When the (100) surface of Na5Cl3I2 (space group C2/m) (18.4 Å film) is calculated with PW91, the E_vac − E_CBM is 2.85 eV.

We ran LDA+SOC on the (100) surface of Te2Se (space group C2) (7.2 Å film) and found that its E_vac − E_VBM is 4.90 eV.

When a (010)-oriented surface of ordered GaP0.8As0.2 (space group Cm) (thickness t = 3.9 Å) is calculated with PBE0@PBE, the calculated VBM–CBM gap is 3.25 eV. In experiments on bulk GaP0.8As0.2 (alloy, F-43m), the band gap is 2.2 eV (300 K).

We ran PBEsol on ordered In0.6Al0.4N (space group Cm) and found that its mean interatomic distance between aluminum and its 4 nearest neighbouring atoms is 1.922 Å.

When a (100)-oriented surface of Al3PAs2 (space group I-4m2) (thickness t = 7.9 Å) is calculated with HSE06, the E_vac − E_CBM is 4.08 eV.

When the neutral lithium interstitial in ordered Sn0.5Si0.5O2 (space group Cmmm) (24-site supercell, all Δμ = 0 relative to the elemental phases) is calculated with LDA (remark: doubtful: it includes the strain energy of another functional's geometry), the E_form is 0.20 eV.

We ran r2SCAN+D3(BJ) on a 2D form of As2Te3 (space group C2/m) (1 ML) and found that its E_vac − E_VBM is 4.87 eV.

When the potassium lanthanum titanium oxide KLaTi2O6 (space group I-42m) is calculated with PBEsol, the ΔE_f is -3.11 eV per atom.

When a (0001)-oriented surface of NbMo2 intermetallic (space group P-3m1) (thickness t = 14.0 Å) is calculated with PBE, the average distance from each atom to its closest neighbor is 2.672 Å, the height difference between the highest and lowest nuclei in the film is 12.49 Å and the shortest interatomic distance is 2.476 Å.

We ran PBE on a (010)-oriented surface of NiCuAl intermetallic (space group Cm) (thickness t = 8.2 Å) and found that its surface energy is 1.67 J m⁻².

When a (10-10)-oriented surface of titanium copper antimonide TiCuSb (space group P63/mmc) (thickness t = 7.8 Å) is calculated with PBE, the average distance from each atom to its closest neighbor is 2.666 Å, the height difference between the highest and lowest nuclei in the film is 6.554 Å and the shortest interatomic distance is 2.523 Å.

We ran PET-OMat-S+D3(BJ) (machine-learned potential) on Mg3Zn3Te5Se (space group P31m) and found that its transverse acoustic velocity v_T in polycrystalline form is 1.809 km/s and its Debye temperature from elastic constants is 195.8 K.